compound & symmetry & system & method & result & measured \\
\hline
K2IrF6 (potassium hexafluoroiridate(IV)) & P-3m1 & - & a test of r2SCAN's magnetic order (no splitting calculated) & average altermagnetic spin splitting (HSE06) 0.000 eV & - \\
Be2LiRb3F8 & P-3m1 & - & r2SCAN meta-GGA & volumetric mass density 3.62 g/cm3; decomposition energy (negative if stable) 20 meV per atom; E_coh per atom 4.62 eV atom⁻¹ & - \\
Hg2GeTe4 & I-42m & - & DFT (PBE) & magnetic moment 0.0 μB/atom & - \\
RuCrSr2O6 & R-3 & transition: Curie & r2SCAN fit to orders, mean field & MFA Curie temperature from a fit to different magnetic orderings 1029 K & - \\
InPbTl3Te3 & Fmm2 & - & r2SCAN+rVV10 & magnetic moment 0.0 μB/atom & - \\
WMnSr2O6 & R-3 & - & r2SCAN+U & largest atomic magnetic moment 0.91 μ_B; magnetisation μ0M 0.09 T & WMnSr2O6 (P21/c): ordered moment 4.54 μB (for Mn, 2.4 K, neutron powder diffraction) \\
Ti2AlCsO6 & P-1 & - & r2SCAN+rVV10 & E_form -3.2 eV atom⁻¹ & - \\
AgCs2I3 & Pnma & - & HSEsol & computed VBM–CBM gap 3.7 eV & - \\
LiMn8Ge3 & Cmcm & - & r2SCAN meta-GGA & E_form -0.1 eV atom⁻¹ & - \\
Os2ScO6 & P42/mnm & - & r2SCAN meta-GGA & E_form -1.9 eV atom⁻¹ & - \\
MoMg2B5 & Amm2 & spin-unpolarized & r2SCAN meta-GGA & modulus of rigidity (G) 90 GPa; E 227 GPa & - \\
BPO4 & P2/c & - & G0W0 with the Bethe-Salpeter equation (from r2SCAN) & computed optical bandgap at the G0W0/BSE level 10.11 eV; lowest G₀W₀-BSE excitation energy at Q = 0 10.19 eV; computed binding energy of the exciton associated with the optical gap 0.91 eV & - \\
TcMoN10Cl4 & Cm & - & r2SCAN+rVV10 & largest atomic magnetic moment 0.09 μ_B; magnetisation μ0M 0.01 T; spin polarization ratio at the Fermi energy (absolute value) 12 %; energy of the lowest non-ferromagnetic order relative to the ferromagnetic state 8 meV per magnetic atom & - \\
In2Li2GeSe6 & Cc & - & DD-RSH-CAM with spin-orbit coupling & computed difference between the lowest direct and fundamental band gaps (E_dir − Eg) in DD-RSH-CAM 0.00 eV & - \\
BeScGe & P63/mmc & - & r2SCAN meta-GGA & E_form -0.6 eV atom⁻¹ & - \\
Cs4Pt3Cr3S8 & Cmm2 & - & DFT (PBE) & volume 28 A^3/atom & - \\
SbTeI (antimony telluroiodide) & P-4m2 & - & r2SCAN+D4 & volume 37 A^3/atom & SbTeI (C2/m): volume 34.63 Å³/atom (diffraction) \\
Tc2MnCaO6 & Pmc21 & - & r2SCAN+U & E_form -2.2 eV atom⁻¹ & - \\
Nb3S5 & Cm & - & DFT (PBE) & volume 18 A^3/atom & - \\
AuRb2I & Fm-3m & - & r2SCAN meta-GGA & volume 39 A^3/atom & - \\
NiYLi4Si2 & R-3m & - & DFT (PBE) & volume 16 A^3/atom & - \\
LaBiTe & Pnma & - & r2SCAN meta-GGA & volume 33 A^3/atom & - \\
Rb2TiF6 (rubidium hexafluorotitanate) & P-3m1 & - & r2SCAN meta-GGA & bulk elastic modulus 30 GPa & - \\
CrCuLi2O4 & Imma & - & a test of r2SCAN's magnetic order (no splitting calculated) & average altermagnetic spin splitting (HSE06) 0.000 eV & - \\
In2Sr3As4 & Pnnm & - & HSE06 hybrid DFT & computed VBM–CBM gap 0.8 eV & - \\
Yb3P2O8 & R-3m & - & DFT (PBE) & magnetic moment 0.0 μB/atom & - \\
FeSO4 & Pnma & element: Fe & r2SCAN+U+V (U and V by linear response) & maximum local magnetic moment (r2SCAN+U+V) 3.47 μ_B & - \\
Mg2Y3N4Cl & R-3m & - & r2SCAN meta-GGA & magnetic moment 0.0 μB/atom & - \\
Pt3BiSe5 & P31c & - & DFT (PBEsol) & magnetic moment 0.0 μB/atom & - \\
NiFe3 & Fm-3m & - & DFT (PBE) & magnetic moment 2.2 μB/atom & - \\
ZnCa & Cmcm & - & r2SCAN meta-GGA & E_form -0.2 eV atom⁻¹ & - \\
1T-NiLi2O2 & - & - & r2SCAN meta-GGA & modulus of rigidity (G) 81 GPa; E 202 GPa & - \\